{"compound": "cubic Na₃PSe₄", "method": "DFT (LDA)", "lowest optical phonon at the zone centre (negative if imaginary) [cm⁻¹]": 61.56}
{"compound": "orthorhombic FeS₂", "system": "+2% biaxial strain in (001), no Poisson relaxation", "method": "DFT-PBE", "remark": "without LO-TO splitting", "highest zone-center phonon [cm⁻¹]": 425, "expt.": "unstrained FeS2 (Pnnm): highest zone-centre phonon 455 cm⁻¹ (Raman scattering)"}
{"compound": "CaMgS₈W₂", "space_group": "I4̄", "method": "DFT-PBEsol", "formation energy [eV per atom]": -0.7}
{"compound": "AuCu2", "space_group": "Fd-3m", "system": "on the lattice of MgCu2", "method": "DFT-PBE", "density of states within about 0.2 eV of the Fermi level [states/eV per atom]": 0.340}
{"compound": "O₃SrTi", "space_group": "P4mm", "method": "revPBE", "remark": "doubtful: it includes the strain energy of another functional's geometry", "energy relative to the Pm-3m structure [meV/atom]": -0.29}
{"compound": "Se₈Sn₃Zr", "space_group": "P3̄m1", "system": "-1.5% uniaxial deformation along [11̄00]", "method": "DFT (LDA)", "theoretical band gap [eV]": 0.0}
{"compound": "D022 Al₃Ta", "system": "-2% uniaxial deformation along [110]", "method": "PET-OMat-S (machine-learned potential)", "lowest optical phonon at the zone centre (negative if imaginary) [cm⁻¹]": 164.5}
{"compound": "InS", "system": "sheet, -2.4% uniaxial strain along a shortest lattice vector", "method": "AM05", "electron effective mass [electron masses]": 0.25}
{"compound": "Ge₂SeSn₄Te₅", "space_group": "P3m1", "system": "+3% equibiaxial strain in (0001)", "method": "DFT-PBE", "strain normal to the (0001) plane [%]": -3.163}
{"compound": "wurtzite GaAs", "space_group": "P63mc", "system": "+1.2% uniaxial strain along [11-20]", "method": "PET-OMAD-S (machine-learned potential)", "lowest optical phonon at the zone centre (negative if imaginary) [cm⁻¹]": 52.46}
{"compound": "Ru", "space_group": "Fm-3m", "method": "MACE-MPA-0 (machine-learned potential)", "bulk modulus [GPa]": 322, "expt.": "Ru (hexagonal, P63/mmc): bulk modulus 321 GPa"}
{"compound": "CdI2-type Br₂Fe", "system": "in the unit cell of CoBr₂", "method": "rev-vdW-DF2", "density of states within about 0.2 eV of the Fermi level [states/eV per atom]": 0.942, "mean Fermi velocity [10⁵ m/s]": 1.231, "spin polarisation near the Fermi level [%]": -100, "largest spin moment on one atom [μB]": 3.450, "expt.": "unstrained Br2Fe (CdI2 type, P-3m1): ordered moment 4.4 μB (for Fe, extrapolated to 0 K)"}
{"compound": "Cd₃S₅Zn₂", "space_group": "R3m", "method": "DFT-PBE", "formation energy [eV per atom]": -0.7}
{"compound": "zinc-blende ZnS", "space_group": "F-43m", "method": "r2SCAN+D3(BJ)", "volume [Å³ per atom]": 19, "expt.": "volume 19.09 Å³/atom (diffraction)"}
{"compound": "GeNi₂", "space_group": "P6₃/mmc", "system": "at 15 GPa", "method": "DFT-PBE", "volume [Å³ per atom]": 11}
{"compound": "Bi₂P₂Se₃", "space_group": "R3̄m", "method": "DFT (r2SCAN)", "remark": "doubtful: it includes the strain energy of another functional's geometry", "formation energy [eV per atom]": 0.2}